Mg2ZnO3 (space group P-3m1), -1% biaxial strain in the (0001) plane by PBEsol (remark: without LO-TO splitting) -> maximum zone-center phonon frequency (no LO-TO splitting) 587 cm^-1
hexagonal TaWMoAs₃ (space group P-6m2, hexagonal) by PET-OMAD-S (machine-learned potential) -> formation enthalpy -0.3 eV per atom
monoclinic PbGeSi₂O₈ (space group C2, monoclinic) by PBE -> electron band mass 0.79 m_e
rhombohedral In₄Se₃ (space group R-3m, rhombohedral) by LDA (VWN) -> density of states N(E) averaged over approximately E_F ± 0.2 eV 0.439 states/eV per atom
half-Heusler ScNiSb by PET-OMat-S (machine-learned potential) -> aggregate compressional wave velocity V_P 5.444 km/s, polycrystalline shear wave velocity 3.219 km/s, elastic-constant Debye temperature T_D 398.2 K
WMoGe2Si2 (space group Cmmm), +0.75% shear strain between [100] and [010] by PBE -> density of states N(E) averaged over approximately E_F ± 0.2 eV 0.164 states/eV per atom, E(ε) − E(0) 0.441 meV atom⁻¹, σ_shear 1.274 GPa
SbI3Cl8 (space group P-1), +1% uniaxial strain along [100] by r²SCAN+D3(BJ)-ATM -> static relative permittivity 7
orthorhombic ordered Sn₀.₅Ge₀.₅O (space group Cmc2₁, orthorhombic) by rev-vdW-DF2 -> formation enthalpy -1.3 eV per atom
tetragonal ordered Ga₀.₅Al₀.₅P (space group P-4m2, tetragonal), +2.4% biaxial strain in the (110) plane by PBEsol (remark: without LO-TO splitting) -> maximum zone-center phonon frequency (no LO-TO splitting) 418 cm^-1
MnAl (space group Pm-3m), on the lattice of MnRh by PBEsol -> magnetization M 1.0 μB per atom
pyrite-type SiO₂ (space group Pa-3, cubic) by WC -> volume per atom 7 Å³/atom; vs experiment: SiO2 (P3121): volume = 12.58 Å³/atom (diffraction)
SnMgO₂, 2D slab, +2% biaxial strain in its plane by HSE06@PBE -> conduction band minimum below the vacuum level 2.6 eV
rhombohedral Ta₄Mo₂RuCo (space group R-3m, rhombohedral) by MACE-MPA-0 (machine-learned potential) -> elastic modulus C44 118.8 GPa, Poisson's ratio (Hill) 0.317, aggregate compressional wave velocity V_P 5.522 km/s, polycrystalline shear wave velocity 2.860 km/s, elastic-constant Debye temperature T_D 378.7 K
nitratine (NaNO₃) (space group R-3c, rhombohedral), +1.5% biaxial strain in the (11-20) plane by PBE -> unit cell dimension a 5.209 angstrom, c lattice constant 17.29 angstrom, ρ 2.109 g/cm^3, mean distance to the closest neighbouring atom 1.504 angstrom, shortest N–neighbor distance in the first coordination shell 1.268 angstrom, distance from N to its farthest first-shell neighbor 1.269 angstrom; vs experiment: unstrained NaNO3 (R-3c): density = 2.26 g/cm³ (293 to 298 K); unstrained NaNO3 (nitratine, calcite type, R-3c): a = 5.06, c = 16.81 Å
SnGe3O8 (space group C2/m), +1% uniaxial strain along [001], other dimensions held by HSE06@PBE -> calculated band-gap energy 3.3 eV
CdNiSi2O6 (space group C2/c) by r2SCAN -> calculated band-gap energy 2.7 eV
ScAlPAs (space group Cc) by PBEsol -> formation enthalpy -0.6 eV per atom
NaLiSc2S4 (space group P4/mmm) by PET-OMAD-S (machine-learned potential) -> volume per atom 18 Å³/atom
cubic TiAgCu₂ (space group Fm-3m, cubic) by PET-OMat-S (machine-learned potential) (remark: without LO-TO splitting) -> maximum zone-center phonon frequency (no LO-TO splitting) 234 cm^-1
cubic CrN by LDA (remark: not the ground state) -> magnetization M 0.6 μB per atom
orthorhombic ordered Sn₀.₅Si₀.₅O₂ (space group Cmmm, orthorhombic) by MACE-MPA-0 (machine-learned potential) -> volume per atom 10 Å³/atom
monoclinic Ga₅AlPSb₅ (space group Cm, monoclinic) by SevenNet-0 (machine-learned potential) -> volume per atom 28 Å³/atom
beta-Ga₂O₃, +1.5% biaxial strain in the (010) plane by HSE06@PBE -> calculated lowest direct band-gap energy E_dir 3.872 eV; vs experiment: unstrained Ga2O3 (β, C2/m): smallest direct gap = 4.9 eV (ARPES)
orthorhombic Ru₂PtNi (space group Pmmm, orthorhombic) by r2SCAN -> formation enthalpy 0.1 eV per atom